Simulation summary

Pb2AlPt3I2 [Imm2] | DFT (LDA) | formation energy -0.25 eV per atom
TaAlCr2Se6 [R3] | MACE-MPA-0 (machine-learned potential) | formation energy -0.61 eV per atom
Pb3SiGe4 [P3m1] | SevenNet-0 (machine-learned potential) | formation energy 0.17 eV per atom
MoNbS2Se2 [P-6m2] | PBE+D3(BJ) | formation energy -0.93 eV per atom
delta-cesium lead iodide [Pnma] | DFT-PBEsol | formation energy -1.22 eV per atom; vs measured: formation enthalpy -538.9 kJ/mol, or -1.117 eV/atom (solution calorimetry in DMSO)
AlInZnO4 [Imma] | DFT-PBE | formation energy -2.01 eV per atom
InGa3Al2N6 [P3m1] | DFT-PBEsol | formation energy -0.74 eV per atom
AlScN2 [R-3m] | PET-OMAD-S (machine-learned potential) | formation energy -1.67 eV per atom
HgP4 [P41212] | PET-OMat-S (machine-learned potential) | formation energy 0.09 eV per atom
ZnMgGe2O6 [R3] | DFT (LDA) | formation energy -2.26 eV per atom
Sn3GeO4 [Cm] | vdW-DF-cx (remark: doubtful: it includes the strain energy of another functional's geometry) | formation energy -1.31 eV per atom
SnSi4C3Ge2 [P3m1] | DFT-PBEsol | formation energy 0.38 eV per atom